Task: estimate the HSE06 result for Cu2Sb-type MnAlGe [P4/nmm] (-2.25% biaxial strain in the (001) plane).
Answer: net magnetic moment μ 0.95 μB/atom
Measurements on unstrained MnAlGe (Cu2Sb type, P4/nmm) find a saturation moment per atom of 0.567 μB.

Task: estimate the PBEsol result for LaNi2Sb2 [I4/mmm] (remark: without LO-TO splitting).
Answer: highest Γ-point phonon frequency 243 cm⁻¹

Q: What does r2SCAN give for Hf4Fe3Rh [P4/mmm]?
A: The K_0 is 163 GPa.

Q: What does PBEsol+DMFT give for Ba2PrRuO6 [P4/mmm] (+4.5% uniaxial strain along [100])?
A: The largest long-lived d-shell local moment in the paramagnetic state is 1.936 μ_B and the maximum instantaneous local moment of a d shell is 2.325 μ_B.

Q: What does r2SCAN give for In2BAl2P5 [I-4m2]?
A: The hole effective mass m_h* harmonically averaged over directions is 0.281 m0.

Q: What does r2SCAN give for HfTiN [P4/nmm] (on the lattice of HfCrN) (remark: doubtful)?
A: The θ_D^el is 493.6 K.

Q: What does LDA give for PdS2Br6 [P-1] (on the lattice of PdS2Cl6)?
A: The theoretical E_g^dir is 0.818 eV.

Q: What does MACE-MPA-0 (machine-learned potential) give for OsAlO4 [P2_1/c] (remark: without LO-TO splitting)?
A: The highest Γ-point phonon frequency is 681 cm⁻¹.

Task: estimate the r2SCANh result for C5H10N2Te2 [C2/c] (at 6 GPa).
Answer: theoretical E_g^dir 1.996 eV

Task: estimate the SevenNet-0 (machine-learned potential) result for AgCdPS4 [I-4].
Answer: elastic constant C44 10.84 GPa, polycrystalline Poisson's ratio ν (Hill average) 0.356, speed of sound (longitudinal, polycrystalline) 3.050 km/s, transverse sound velocity v_t of the polycrystalline aggregate 1.441 km/s and θ_D^el 164.9 K

Q: What does r2SCAN give for LaFeNb2O7Br [P4/mmm]?
A: The ρ is 5.271 g cm⁻³, the mean nearest-neighbour distance is 2.058 angstrom, the lattice parameter a is 3.896 angstrom, the unit-cell parameter c is 11.88 angstrom and the average nearest-neighbor distance at the 2-coordinate Fe site is 1.912 angstrom.

Q: What does PBEsol give for Fe5Pt4 [I4/mmm] (no spin)?
A: The theoretical band gap is 0.00 eV.

Task: estimate the r2SCAN+D3(BJ) result for LaH2I [R-3m].
Answer: ΔH_f -1.23 eV/atom

Q: What does r2SCAN give for HoIn2O4Cl [P4/mmm] (on the lattice of HoBi2O4Cl)?
A: The largest local spin magnetic moment μ_spin is 3.892 μ_B.

Q: What does PBEsol give for Sn2C9Si5 [R3m]?
A: The cell volume per atom is 11.3 Å³ per atom.

Q: What does PBEsol give for Co2Sn3 [P-4c2] (-1% biaxial strain in the (001) plane)?
A: The lattice parameter a is 5.969 angstrom, the unit-cell parameter c is 9.720 angstrom, the ρ is 9.092 g cm⁻³, the mean nearest-neighbour distance is 2.515 angstrom, the shortest Co–neighbor distance in the first coordination shell is 2.509 angstrom and the largest Co–ligand distance in the first coordination shell is 2.650 angstrom.

Q: What does r2SCAN+D3(BJ) give for C12H16Cl2AgN4O2 [P-1]?
A: The cell volume per atom is 10.0 Å³ per atom.

Q: What does PET-MAD-S 1.6+D3(BJ) (machine-learned potential) give for C28H14I2N4 [P-1] (remark: doubtful: it relaxed to a cell whose proportions differ from the given one's by over 8%)?
A: The minimum optical phonon frequency ω_min at the Γ point (imaginary modes negative) is 36.01 cm⁻¹.

Task: estimate the SevenNet-l3i5 (machine-learned potential) result for TiAl7 [Fm-3m].
Answer: cell volume per atom 16.1 Å³ per atom

Task: estimate the HSE06 result for Rb2SI4 [I4/mmm] (on the lattice of Rb2SBr4).
Answer: theoretical band gap 2.00 eV

Q: What does SevenNet-l3i5 (machine-learned potential) give for MoWO6 [P4mm] (-2.4% uniaxial strain along [110])?
A: The cell volume per atom is 14.4 Å³ per atom.

Task: estimate the HSE06 result for Sc2PBi [P6_3/mmc].
Answer: D(E) averaged from about 0.2 eV below to about 0.2 eV above E_F 0.263 states/eV per atom, VRH shear modulus G 47.43 GPa, modulus of elasticity (Hill average) 119.3 GPa, elastic constant C11 125.4 GPa, elastic constant C12 45.53 GPa and elastic constant C13 65.37 GPa

Q: What does HSE06 give for Al2BAs3 [Imm2] (+2.25% shear strain between [001] and [100])?
A: The theoretical band gap is 1.39 eV.

Q: What does PET-MAD-S 1.6 (machine-learned potential) give for B4AlP3Sb2 [Imm2]?
A: The minimum optical phonon frequency ω_min at the Γ point (imaginary modes negative) is 87.76 cm⁻¹.

Task: estimate the MACE-MPA-0 (machine-learned potential) result for Ba4Ti3O10 [I4/mmm].
Answer: ΔH_f -3.17 eV/atom

Task: estimate the HSE06+D3 result for C6H6S6 [P2_1/c] (at 3 GPa).
Answer: lattice parameter a 7.741 angstrom, lattice parameter b 5.818 angstrom, unit-cell parameter c 9.639 angstrom, ρ 2.112 g cm⁻³, mean nearest-neighbour distance 1.307 angstrom and shortest C–neighbor distance in the first coordination shell 1.082 angstrom
As measured, C6H6S6 (P21/c) has a = 8.111, b = 6.146, c = 10.242 Å (293 K, X-ray diffraction, on the paper's own axes).

Task: estimate the PBEsol result for Cd2Zn2Se3Te [P3m1].
Answer: theoretical band gap 0.00 eV

Q: What does PBEsol+DMFT give for Ti3Cu4 [I4/mmm] (+1.2% biaxial strain in the (001) plane)?
A: The largest long-lived d-shell local moment in the paramagnetic state is 0.369 μ_B, the maximum instantaneous local moment of a d shell is 1.699 μ_B and the mass enhancement m*/m is 1.331.

Q: What does r2SCAN give for RbKNaAs [P6_3mc]?
A: The minimum optical phonon frequency ω_min at the Γ point (imaginary modes negative) is 47.42 cm⁻¹.

Q: What does PBEsol give for CrMoCN [P3m1] (+2% biaxial strain in the (0001) plane, other dimensions held)?
A: The mean nearest-neighbour distance is 2.092 angstrom, the shortest N–neighbor distance in the first coordination shell is 2.077 angstrom and the largest N–ligand distance in the first coordination shell is 2.175 angstrom.

Task: estimate the PET-OMAD-S (machine-learned potential) result for GeSi2O6 [C222] (+0.8% biaxial strain in the (001) plane).
Answer: cell volume per atom 14.8 Å³ per atom

Task: estimate the PBEsol+DMFT result for LaNi2O4 [I4_1/a].
Answer: theoretical band gap 0.00 eV